Relaxed structures from a DFT study of Br on Se's site in Sb2Se3 (Pnma)

They can include metastable forms and reference structures, such as a clean host or a free molecule. Learned potentials proposed many of the starting structures, and made any amorphous part.

A periodic cell (BrSb24Se35, charge -1), relaxed in r2SCAN+rVV10 with forces of up to 0.14 eV/Å left:
60
Lattice="0 0 -11.609 0 -11.9659 0 -12.0115 0 0" pbc="T T T"
Sb -4.327 -8.928 -11.158
Sb -4.314 -4.996 -11.16
Se -10.471 -1.005 -11.125
Sb -4.156 -0.971 -11.105
Se -10.571 -8.983 -11.042
Se -10.559 -5.082 -10.996
Sb -0.114 -11.225 -10.086
Se -6.691 -8.975 -10.084
Se -6.687 -4.992 -10.06
Se -6.613 -0.996 -10.089
Sb -11.804 -2.893 -9.763
Sb -11.751 -7.049 -9.649
Se -3.467 -10.942 -9.325
Se -3.51 -6.977 -9.331
Se -3.464 -2.991 -9.33
Br -9.458 -11.055 -8.191
Se -9.502 -7.01 -8.156
Se -9.566 -2.905 -8.158
Sb -5.662 -2.954 -7.792
Sb -5.672 -10.946 -7.741
Sb -5.676 -6.949 -7.739
Se -0.644 -4.918 -7.405
Se -0.653 -9.035 -7.325
Se -0.674 -0.952 -7.19
Sb -10.232 -4.965 -6.466
Se -4.473 -8.939 -6.396
Se -4.498 -4.947 -6.408
Se -4.471 -0.96 -6.406
Sb -10.322 -8.866 -6.228
Sb -10.319 -1.081 -6.166
Sb -1.751 -6.956 -5.396
Sb -1.731 -2.979 -5.376
Sb -1.701 -10.899 -5.306
Se -7.53 -11.004 -5.162
Se -7.557 -7.028 -5.158
Se -7.554 -3.027 -5.168
Se -11.269 -6.957 -4.542
Se -11.317 -3.015 -4.38
Se -11.337 -10.915 -4.243
Sb -6.347 -9.01 -3.798
Sb -6.392 -5.021 -3.775
Sb -6.354 -1.032 -3.828
Se -2.392 -5.018 -3.556
Se -2.396 -8.836 -3.523
Se -2.495 -1.012 -3.544
Se -8.551 -9.002 -2.24
Se -8.577 -4.989 -2.225
Se -8.524 -1.012 -2.23
Sb -0.291 -1.032 -2.051
Sb -0.115 -8.661 -1.906
Sb -0.257 -5.167 -1.772
Se -5.353 -10.976 -1.488
Se -5.413 -6.969 -1.461
Se -5.354 -2.999 -1.483
Se -1.514 -10.97 -0.728
Se -1.503 -2.939 -0.608
Se -1.665 -6.97 -0.488
Sb -7.722 -11.023 -0.401
Sb -7.876 -7.027 -0.441
Sb -7.72 -3.007 -0.402

A periodic cell (BrSb24Se35, charge +1), relaxed in HSE06:
60
Lattice="0 0 -11.609 0 -11.9659 0 -12.0115 0 0" pbc="T T T"
Sb -4.287 -8.956 -11.159
Sb -4.286 -4.969 -11.173
Sb -4.288 -0.986 -11.163
Se -10.491 -8.996 -10.982
Se -10.503 -1.046 -11.003
Se -10.539 -5.016 -10.926
Se -6.627 -8.978 -10.108
Se -6.629 -4.985 -10.106
Se -6.631 -0.994 -10.115
Sb -11.791 -11.002 -9.91
Sb -11.684 -7.023 -9.58
Sb -11.686 -3.004 -9.585
Se -3.47 -10.962 -9.387
Se -3.47 -6.972 -9.386
Se -3.47 -2.981 -9.389
Br -9.514 -10.99 -8.133
Se -9.529 -7.007 -8.035
Se -9.532 -2.984 -8.041
Sb -5.576 -10.939 -7.768
Sb -5.582 -6.95 -7.797
Sb -5.579 -2.965 -7.792
Se -0.627 -8.981 -7.254
Se -0.619 -4.982 -7.289
Se -0.624 -0.98 -7.257
Se -4.449 -8.938 -6.42
Se -4.464 -4.955 -6.422
Se -4.447 -0.972 -6.418
Sb -10.223 -5.003 -6.346
Sb -10.349 -8.862 -6.094
Sb -10.339 -1.133 -6.113
Sb -1.736 -10.946 -5.366
Sb -1.737 -6.954 -5.395
Sb -1.737 -2.963 -5.401
Se -7.528 -11.001 -5.175
Se -7.549 -7.017 -5.175
Se -7.552 -3.018 -5.172
Se -11.341 -6.991 -4.38
Se -11.348 -2.976 -4.379
Se -11.395 -10.961 -4.288
Sb -6.412 -9.012 -3.808
Sb -6.44 -5.017 -3.796
Sb -6.411 -1.019 -3.811
Se -2.47 -8.951 -3.572
Se -2.396 -4.97 -3.596
Se -2.477 -0.992 -3.577
Se -8.529 -8.982 -2.217
Se -8.55 -4.995 -2.202
Se -8.528 -1.008 -2.215
Sb -0.329 -8.91 -2.04
Sb -0.331 -1.01 -2.049
Sb -0.343 -4.958 -1.878
Se -5.381 -10.969 -1.491
Se -5.382 -6.974 -1.475
Se -5.38 -3 -1.475
Se -1.452 -10.935 -0.648
Se -1.536 -6.939 -0.646
Se -1.535 -2.965 -0.647
Sb -7.728 -10.991 -0.437
Sb -7.727 -6.996 -0.432
Sb -7.724 -3.012 -0.425

A periodic cell (BrSb24Se35, charge -1), relaxed in HSE06:
60
Lattice="0 0 -11.609 0 -11.9659 0 -12.0115 0 0" pbc="T T T"
Sb -4.347 -8.927 -11.187
Sb -4.343 -5.007 -11.163
Se -10.474 -8.919 -11.104
Se -10.531 -5.05 -11.066
Se -10.412 -0.991 -11.131
Sb -4.24 -0.976 -11.065
Sb -0.349 -11.549 -10.09
Se -6.677 -8.995 -10.093
Sb -0.223 -2.54 -10.124
Se -6.628 -1.008 -10.093
Se -6.671 -4.984 -10.049
Sb -11.658 -7.034 -9.863
Se -3.496 -6.984 -9.363
Se -3.521 -10.956 -9.347
Se -3.508 -2.99 -9.342
Br -9.414 -11.045 -8.072
Se -9.536 -6.952 -8.092
Se -9.603 -2.943 -8.11
Sb -5.597 -6.952 -7.762
Sb -5.645 -10.95 -7.658
Sb -5.635 -2.971 -7.73
Se -0.629 -9.002 -7.215
Se -0.668 -4.971 -7.226
Se -0.608 -0.934 -7.112
Sb -10.217 -4.89 -6.472
Se -4.427 -8.942 -6.413
Se -4.456 -4.957 -6.413
Se -4.436 -0.97 -6.399
Sb -10.206 -1.138 -6.268
Sb -10.325 -8.737 -6.18
Sb -1.695 -10.87 -5.36
Sb -1.682 -3.055 -5.423
Sb -1.709 -6.959 -5.334
Se -7.46 -11.001 -5.105
Se -7.508 -7.035 -5.13
Se -7.488 -3.026 -5.119
Se -11.301 -6.973 -4.363
Se -11.332 -2.959 -4.326
Se -11.388 -10.943 -4.185
Sb -6.349 -1.038 -3.752
Sb -6.336 -8.994 -3.744
Sb -6.385 -5.03 -3.738
Se -2.491 -1.004 -3.592
Se -2.462 -8.912 -3.495
Se -2.366 -4.989 -3.547
Sb -0.231 -0.918 -2.389
Se -8.5 -9.011 -2.214
Se -8.523 -5.016 -2.202
Se -8.491 -1.018 -2.202
Sb -0.241 -8.866 -1.93
Sb -0.219 -5.033 -1.802
Se -5.382 -10.975 -1.432
Se -5.44 -6.976 -1.409
Se -5.386 -3.031 -1.449
Se -1.543 -10.963 -0.806
Se -1.552 -2.972 -0.768
Se -1.567 -6.948 -0.598
Sb -7.723 -11.022 -0.352
Sb -7.901 -7.078 -0.387
Sb -7.735 -3.062 -0.393

A periodic cell (BrSb24Se35, charge +1), relaxed in DD-RSH-CAM:
60
Lattice="0 0 -11.609 0 -11.9659 0 -12.0115 0 0" pbc="T T T"
Sb -4.28 -8.958 -11.162
Sb -4.279 -4.97 -11.176
Sb -4.281 -0.986 -11.166
Se -10.487 -8.998 -10.988
Se -10.499 -1.047 -11.011
Se -10.532 -5.016 -10.932
Se -6.626 -8.978 -10.099
Se -6.628 -4.985 -10.096
Se -6.63 -0.994 -10.106
Sb -11.8 -11.003 -9.919
Sb -11.695 -7.025 -9.59
Sb -11.697 -3.004 -9.596
Se -3.466 -10.963 -9.378
Se -3.467 -6.973 -9.378
Se -3.466 -2.981 -9.381
Br -9.512 -10.99 -8.137
Se -9.533 -7.008 -8.042
Se -9.535 -2.984 -8.048
Sb -5.584 -10.939 -7.758
Sb -5.59 -6.949 -7.789
Sb -5.587 -2.965 -7.784
Se -0.627 -8.981 -7.265
Se -0.618 -4.982 -7.302
Se -0.624 -0.979 -7.268
Se -4.446 -8.936 -6.41
Se -4.462 -4.954 -6.412
Se -4.445 -0.971 -6.408
Sb -10.218 -5.002 -6.34
Sb -10.343 -8.864 -6.094
Sb -10.333 -1.129 -6.113
Sb -1.742 -10.946 -5.37
Sb -1.741 -6.954 -5.399
Sb -1.741 -2.964 -5.406
Se -7.533 -11.002 -5.183
Se -7.551 -7.019 -5.185
Se -7.554 -3.019 -5.183
Se -11.34 -6.989 -4.369
Se -11.347 -2.977 -4.368
Se -11.396 -10.962 -4.277
Sb -6.403 -9.013 -3.817
Sb -6.433 -5.017 -3.804
Sb -6.402 -1.019 -3.819
Se -2.466 -8.951 -3.565
Se -2.394 -4.97 -3.589
Se -2.474 -0.992 -3.57
Se -8.533 -8.982 -2.225
Se -8.553 -4.995 -2.21
Se -8.532 -1.008 -2.223
Sb -0.317 -8.909 -2.03
Sb -0.319 -1.008 -2.039
Sb -0.336 -4.956 -1.864
Se -5.382 -10.969 -1.502
Se -5.383 -6.973 -1.485
Se -5.381 -3 -1.485
Se -1.467 -10.934 -0.646
Se -1.539 -6.939 -0.638
Se -1.538 -2.962 -0.639
Sb -7.735 -10.99 -0.434
Sb -7.734 -6.995 -0.428
Sb -7.732 -3.011 -0.422

A periodic cell (BrSb24Se35, charge -1), relaxed in DD-RSH-CAM:
60
Lattice="0 0 -11.609 0 -11.9659 0 -12.0115 0 0" pbc="T T T"
Sb -4.338 -8.93 -11.182
Sb -4.335 -5.005 -11.154
Se -10.482 -8.932 -11.096
Se -10.531 -5.046 -11.067
Se -10.411 -0.99 -11.146
Sb -4.231 -0.978 -11.073
Sb -0.345 -11.54 -10.074
Se -6.678 -8.993 -10.093
Sb -0.182 -2.565 -10.095
Se -6.628 -1.01 -10.094
Se -6.673 -4.986 -10.042
Sb -11.664 -7.036 -9.848
Se -3.492 -6.984 -9.359
Se -3.514 -10.956 -9.348
Se -3.5 -2.994 -9.341
Br -9.427 -11.042 -8.085
Se -9.524 -6.956 -8.099
Se -9.615 -2.937 -8.116
Sb -5.61 -6.95 -7.756
Sb -5.649 -2.97 -7.732
Sb -5.656 -10.946 -7.642
Se -0.63 -8.999 -7.226
Se -0.67 -4.966 -7.241
Se -0.614 -0.934 -7.113
Sb -10.219 -4.9 -6.465
Se -4.422 -8.939 -6.403
Se -4.46 -4.954 -6.408
Se -4.434 -0.969 -6.394
Sb -10.208 -1.134 -6.257
Sb -10.316 -8.755 -6.187
Sb -1.698 -10.877 -5.355
Sb -1.708 -6.959 -5.36
Sb -1.69 -3.047 -5.421
Se -7.457 -11.003 -5.115
Se -7.508 -7.039 -5.136
Se -7.494 -3.027 -5.131
Se -11.295 -6.969 -4.383
Se -11.325 -2.966 -4.335
Se -11.379 -10.935 -4.192
Sb -6.343 -1.043 -3.754
Sb -6.328 -8.992 -3.736
Sb -6.385 -5.032 -3.729
Se -2.374 -4.992 -3.555
Se -2.493 -1.004 -3.59
Se -2.458 -8.905 -3.501
Sb -0.231 -0.928 -2.357
Se -8.51 -9.013 -2.216
Se -8.538 -5.012 -2.202
Se -8.5 -1.016 -2.205
Sb -0.231 -8.863 -1.938
Sb -0.224 -5.033 -1.819
Se -5.386 -3.027 -1.453
Se -5.38 -10.978 -1.437
Se -5.446 -6.977 -1.42
Se -1.539 -10.961 -0.8
Se -1.542 -2.959 -0.758
Se -1.57 -6.944 -0.591
Sb -7.728 -11.018 -0.352
Sb -7.908 -7.074 -0.384
Sb -7.74 -3.051 -0.387
